Simulation summary

Ga replacing C (GaC) in dolomite-type SrMgC2O6 (1 in 8) was studied in r2SCAN+rVV10, where its calculated largest gap near EF equals 5.238 eV and its calculated E_gap (HOMO-LUMO) equals 0.000 eV. Within WC, Ag1 Ge1 In1 S4 (space group I-4) is found to have a calculated largest gap near EF of 1.440 eV and a calculated E_gap (HOMO-LUMO) of 1.440 eV. Within r²SCAN, a neutral Pb-on-Se antisite in Li2PbGeSe4 (space group I-42m) (32-atom cell) is found to have a calculated largest gap near EF of 0.386 eV and a calculated E_gap (HOMO-LUMO) of 0.386 eV. Within HSE06, a neutral As-on-Ga antisite (site 3 of 7) in Ga7AlAs8 (space group Cm) (48-atom cell) is found to have a calculated largest gap near EF of 0.417 eV, a calculated E_gap (HOMO-LUMO) of 0.417 eV, a net spin magnetic moment per cell of 0.000 μB and a largest local spin magnetic moment μ_spin of 0.000 μB. Experiment gives undoped Al4C3 (R-3m) a band gap of 2.3 eV (single crystal, optical absorption). Re replacing Al (ReAl) (4-fold site) in rhombohedral Al4C3 (1 in 28) was studied in HSE06 (remark: doubtful), where its calculated largest gap near EF equals 1.169 eV. A neutral O interstitial (O(i)) in Al5 As4 In1 P2 (space group Pm) (24-atom cell) was studied in HSE06, where its calculated largest gap near EF equals 1.918 eV and its calculated E_gap (HOMO-LUMO) equals 1.918 eV. Within PBEsol+D3(BJ)+SOC, an atomically thin sheet of I1 N1 Th1 is found to have a calculated largest gap near EF of 2.353 eV and a calculated E_gap (HOMO-LUMO) of 2.353 eV. Ge substituting for P (site 4 of 6) in In7P6Sb (space group P1) (1 in 12) was studied in r2SCAN+SOC, where its calculated largest gap near EF equals 0.361 eV and its calculated E_gap (HOMO-LUMO) equals 0.000 eV. Bi substituting for Te (next to 2 Cd and 2 Zn) in CdZn3Te4 (space group P-4m2) (1 in 16) was studied in HSE06, where its calculated largest gap near EF equals 1.216 eV and its calculated E_gap (HOMO-LUMO) equals 0.000 eV. Experimentally, CuInS2 (phase not stated) has a band gap of 1.55 eV (77 K). CuAu-type CuInS2 was studied in r2SCAN+SOC, where its calculated largest gap near EF equals 0.294 eV and its calculated E_gap (HOMO-LUMO) equals 0.294 eV. LaIrH6 (lanthanum iridium hydride) (space group R-3m) was studied in DSH, where its calculated largest gap near EF equals 3.637 eV and its calculated E_gap (HOMO-LUMO) equals 3.637 eV. ordered ZnS0.5Se0.5 (space group Pmm2) was studied in LDA, where its calculated largest gap near EF equals 1.619 eV and its calculated E_gap (HOMO-LUMO) equals 1.619 eV.